First-principles data

1. CuC4N6 (space group P42/mnm), on the lattice of MnC4N6: HSE06 hybrid DFT calculated bandgap energy 3.4 eV
2. monoclinic PbGe3O8 (space group C2/m): DFT (PBEsol) calculated bandgap energy 0.3 eV
3. GaTaO4 (space group P1): rMGGAC calculated bandgap energy 3.7 eV; vs experiment: GaTaO4 (P2/c): band gap 4.61 eV (powder, diffuse reflectance)
4. trigonal Na2TeF6 (space group P-31c): HSE06 hybrid DFT calculated bandgap energy 5.0 eV
5. monoclinic RuO4 (space group C2/c), -0.75% uniaxial strain along [100]: HSE06+D3(BJ) calculated bandgap energy 3.5 eV
6. trigonal Li2Ta2SeS3 (space group P3m1): HSE06 hybrid DFT calculated bandgap energy 1.1 eV
7. trigonal Hf3SnS7Se (space group P3m1): TASK calculated bandgap energy 1.3 eV
8. orthorhombic PuIn2 (space group Cmmm), +1.5% biaxial strain in the (100) plane: optB86b-vdW (remark: not the ground state) calculated bandgap energy 0.0 eV